Calculated properties

HfNb3Mo2N6 (P3m1) by PET-OMAD-S (machine-learned potential) => volume 10.4 Å³ per atom
Y₂PdSn₃ (No. 8) by DFT-r2SCAN => density 7.320 g/cm³, mean distance to the nearest neighbour 2.825 Å, lattice constant a 11.31 Å, lattice constant b 4.561 Å, lattice constant c 7.263 Å, β of the conventional cell 129.1 °
NbO₂ (No. 136), using the TiO₂ cell parameters by DFT-r2SCAN => density of states within about 0.2 eV of the Fermi level 0.589 states/eV per atom
Ti6In2O (Fm-3m) by DFT (LDA) => longitudinal speed of sound in a polycrystal 5.927 km/s, transverse speed of sound in a polycrystal 2.993 km/s, elastic Debye temperature 403.6 K
MnCoB (No. 46) by DFT-PBEsol (remark: doubtful: the cell and its end members may not have kept one structure) => energy of mixing from Mn2B and Co2B in the I4/mcm structure 40.08 meV/atom
NaAuSnSe₂ (No. 13) by DSH+SOC => calculated band gap 1.16 eV
AlSiP (P3m1) by DFT (LDA) (remark: doubtful: it includes the strain energy of another functional's geometry) => formation energy -0.35 eV per atom
Ru₂GeSn (No. 123) by DFT-HSE06 => lowest optical phonon at the zone centre (negative if imaginary) 117.3 cm⁻¹
Pd₂In₃ (No. 164) by r²SCAN+SOC => density of states within about 0.2 eV of the Fermi level 0.280 states/eV per atom
Sn₃S₄Se₂ (No. 12), uniaxial strain ε = -1.5% along [010] by PET-MAD-S 1.6+D3(BJ) (machine-learned potential) => energy relative to the unstrained cell 1.734 meV/atom, uniaxial stress, positive in tension -1.588 GPa
tetragonal YOF (P4/nmm), +3% shear strain between [110] and [001] by DFT-PBEsol => calculated band gap 5.03 eV; vs experimental value: unstrained YOF (R-3m): band gap 7.2 eV (powder)
RbVOCl4 (C2) by B1WC => calculated band gap 2.49 eV
Mg₂Sc₂Cu₃ (No. 166) by PET-MAD-S 1.6 (machine-learned potential) => bulk modulus 61 GPa
Na3As-type K3As (P63/mmc) by GLLB-SC => calculated band gap 2.06 eV
Pt8NiAu (P4/m) by DFT-PBEsol => volume 14.8 Å³ per atom
WMoO₄ (No. 65), uniaxial strain ε = -0.75% along [001] by DFT-r2SCAN => longest distance from O to its first shell of neighbours 2.048 Å, mean transverse strain 0.159 %